Q: What does rVV10 give for S_{Te} (q = 0) (next to 6 Bi) in rhombohedral Ge₂Bi₂S₂Te₃ (R3m) (36-atom supercell, elemental reference states)?
A: The defect formation energy is -0.48 eV.

Q: What does SevenNet-0+D3(BJ) (machine-learned potential) give for monoclinic RhSeI (P2₁/m) (remark: doubtful: it relaxed to a cell whose proportions differ from the given one's by over 8%)?
A: The enthalpy of formation is -0.51 eV/atom.

Q: What does PET-MAD-S 1.6 (machine-learned potential) give for tetragonal HgCdAgBSe₄ (I4̄)?
A: The bulk modulus B0 is 59 GPa.

Task: estimate the HISS result for a 2D sheet of monoclinic Bi₂Sb₂Ga₂Te₉ (C2/m) (2 monolayers).
Answer: calculated Eg^dir 0.735 eV

Task: estimate the r²SCAN result for rhombohedral Al₃CuNi (R3m).
Answer: cell parameter a 2.760 angstrom, unit-cell edge length c 30.46 angstrom, mass per unit volume 5.036 g/cc, ⟨dNN⟩ 2.502 angstrom and shortest interatomic contact 2.451 angstrom

Task: estimate the PBEsol+DMFT result for tetragonal Mn₄YLaSi₄ (P4/mmm).
Answer: largest local d moment surviving at long times in the paramagnet 2.167 Bohr magnetons and largest instantaneous d-electron local moment 2.765 Bohr magnetons

Task: estimate the PBEsol result for Li_{Ni} in gamma-Ni₂SiO₄ (sublattice concentration 1/8) (remark: doubtful: the moment doesn't fit the electron count, so bands are partly filled on this k-mesh).
Answer: total magnetic moment per cell 13.61 Bohr magnetons and maximum spin magnetic moment on a single atom 1.575 Bohr magnetons

Task: estimate the SevenNet-0 (machine-learned potential) result for RbK2H2F (I4/mmm).
Answer: enthalpy of formation -0.99 eV/atom

Task: estimate the PBEsol result for tetragonal Ni₂SmSi₂ (I4/mmm).
Answer: DOS within ~0.4 eV of EF 2.084 states/eV per atom, spin polarisation near the Fermi level 64.24 % and maximum spin magnetic moment on a single atom 5.426 Bohr magnetons

Q: What does HSE06 give for the (11-20) surface of NaCd4P3 (R-3m) (4.3 Å film)?
A: The calculated E_gap is 1.23 eV.
In the lab, NaCd4P3 (R-3m) shows a band gap of 1.0 eV (nanostructure, diffuse reflectance).

Q: What does HSE06 give for Sb_{Bi} in tetragonal Bi₂FeO₆ (P4₂/mnm) (sublattice concentration 1/8)?
A: The total magnetic moment per cell is 10.91 Bohr magnetons and the maximum spin magnetic moment on a single atom is 3.472 Bohr magnetons.

Task: estimate the r2SCAN+D3(BJ) result for triclinic PdTi₂S₆ (P1̄).
Answer: calculated E_gap 0.52 eV